{"formula": "AlN₂Sc", "sg": "P3m1, trigonal", "xc": "PBE0", "calculated band gap Eg [eV]": 4.98}
{"formula": "S₄TaW", "sg": "P6̄m2, hexagonal", "xc": "DFT-PBEsol", "N(E) within ~0.2 eV of EF [states/eV per atom]": 0.399}
{"formula": "MoReSe₄", "sg": "P3̄m1, trigonal", "case": "on the lattice of SnMoSe4", "xc": "rev-vdW-DF2", "N(E) within ~0.4 eV of EF [states/eV per atom]": 0.419}
{"formula": "h-BN", "case": "-0.8% uniaxial strain along [11-20]", "xc": "rev-vdW-DF2", "remark": "doubtful: the cell may not be fully relaxed", "mh* (harmonic average over directions) [m₀]": 0.938}
{"formula": "N₂TaV", "sg": "P4/mmm, tetragonal", "xc": "optB88-vdW", "N(E) within ~0.2 eV of EF [states/eV per atom]": 0.680, "spin polarisation near the Fermi level [%]": 30.60, "largest on-site spin moment [μ_B]": 1.026}
{"formula": "CaHf₂O₆Sr", "sg": "P4/mmm, tetragonal", "xc": "SevenNet-l3i5 (machine-learned potential)", "lowest optical-branch frequency at the BZ center (negative for an imaginary mode) [cm⁻¹]": -179.3}
{"formula": "NbO₅V", "sg": "Cm, monoclinic", "case": "+2.4% biaxial strain in the (010) plane, other dimensions held", "xc": "DFT-PBEsol", "calculated lowest direct band-gap energy E_dir [eV]": 1.980}
{"formula": "S₄VW", "sg": "P6̄m2, hexagonal", "xc": "DFT-PBE", "N(E) within ~0.2 eV of EF [states/eV per atom]": 0.278, "spin polarisation near the Fermi level [%]": -41.24, "largest on-site spin moment [μ_B]": 0.804}
{"formula": "NaLiSe", "sg": "F-43m", "case": "-2.25% biaxial strain in the (001) plane, other dimensions held", "xc": "DFT-PBE", "remark": "without LO-TO splitting", "highest-frequency Γ mode without LO–TO splitting [cm⁻¹]": 257}
{"formula": "B1 AlN", "case": "+2% uniaxial strain along [111], other dimensions held", "xc": "DFT-PBEsol", "mean nearest-neighbor separation [Å]": 2.041, "minimum first-shell distance around N [Å]": 2.041, "maximum first-shell N–neighbour separation r_max [Å]": 2.041}
{"formula": "C₃GeSi₃Sn", "sg": "P3m1, trigonal", "case": "+1% uniaxial strain along [1-100], other dimensions held", "xc": "GFN1-xTB (tight binding)", "N(E) within ~0.2 eV of EF [states/eV per atom]": 0.087, "total energy per atom referenced to zero strain [meV atom⁻¹]": 0.892, "longitudinal stress in uniaxial tension (+) or compression (−) [GPa]": 2.309}
{"formula": "rock-salt CNb", "sg": "Fm3̄m, cubic", "xc": "DFT-r2SCAN", "heat of formation [eV per atom]": -0.70, "experiment": "formation enthalpy -140.7 kJ/mol, or -0.7291 eV/atom (298 K)"}
{"formula": "zinc-blende CdS", "case": "+3% uniaxial strain along [001]", "xc": "Stillinger-Weber (force field)", "volume [Å³ per atom]": 25.2, "experiment": "unstrained CdS (F-43m): volume 24.81 Å³/atom (diffraction)"}
{"formula": "BaSSb₂Ti₂", "sg": "P4/mmm, tetragonal", "case": "+0.8% uniaxial strain along [001]", "xc": "DFT-PBEsol", "a-axis lattice constant [Å]": 4.668, "lattice parameter c [Å]": 6.546, "density [g/cc]": 5.922, "mean nearest-neighbor separation [Å]": 2.677, "minimum first-shell distance around Ti [Å]": 2.334, "maximum first-shell Ti–neighbour separation r_max [Å]": 2.334}
{"formula": "CHfN₂V₂", "sg": "P3m1, trigonal", "xc": "DFT-PBE", "magnetic moment per atom [Bohr magnetons per atom]": 0.07}
{"formula": "CrCuO₂", "sg": "C2/m, monoclinic", "case": "+0.5% biaxial strain in the (001) plane", "xc": "CHGNet 0.3.0 (machine-learned potential)", "remark": "doubtful", "volume [Å³ per atom]": 11.6, "experiment": "unstrained CrCuO2 (R-3m): volume 10.91 Å³/atom (diffraction)"}
{"formula": "Zr3TiSe8", "sg": "Amm2", "xc": "DFT-PBEsol", "remark": "doubtful: it includes the strain energy of another functional's geometry", "heat of formation [eV per atom]": -1.13}
{"formula": "Al₂CoCu", "sg": "P4/mmm, tetragonal", "case": "at 5 GPa", "xc": "DFT-PBE", "volume [Å³ per atom]": 12.1}
{"formula": "CuFe₂O₆Sr₃", "sg": "P4/mmm, tetragonal", "case": "+0.75% uniaxial strain along [100]", "xc": "DFT-PBE", "N(E) within ~0.4 eV of EF [states/eV per atom]": 0.383, "spin polarisation near the Fermi level [%]": -59.89, "largest on-site spin moment [μ_B]": 3.018, "total energy per atom referenced to zero strain [meV atom⁻¹]": 0.405, "longitudinal stress in uniaxial tension (+) or compression (−) [GPa]": 1.358}
{"formula": "Al₆As₂N₃P", "sg": "Cm, monoclinic", "case": "-3% uniaxial strain along [001]", "xc": "DFT-PBEsol", "a-axis lattice constant [Å]": 13.32, "unit-cell parameter b [Å]": 3.525, "lattice parameter c [Å]": 7.972, "density [g/cc]": 3.533, "mean nearest-neighbor separation [Å]": 2.029, "minimum first-shell distance around N [Å]": 1.882}
{"formula": "AlBN2", "sg": "P3m1", "xc": "DFT-r2SCAN", "electron band mass [m₀]": 0.52}
{"formula": "alpha-N₄Si₃", "case": "-0.5% biaxial strain in the (0001) plane", "xc": "PET-OMat-S (machine-learned potential)", "volume [Å³ per atom]": 10.6, "experiment": "unstrained N4Si3 (P31c): volume 10.49 Å³/atom (diffraction)"}
{"formula": "N₅Nb₄V", "sg": "P6̄m2, hexagonal", "case": "-2% biaxial strain in the (0001) plane", "xc": "PET-OMat-S (machine-learned potential)", "total energy per atom referenced to zero strain [meV atom⁻¹]": 18.86, "mean biaxial stress (tension positive) [GPa]": -14.74}
{"formula": "Ag₂CuSn", "sg": "Pm, monoclinic", "xc": "DFT-PBEsol", "volume [Å³ per atom]": 16.8}